Simulation summary

Ti3Cu (Pm-3n) by EAM (force field) → atomic volume 16 Å³ per atom; vs lab value: Ti3Cu (P4/mmm): volume = 15.53 Å³/atom (diffraction)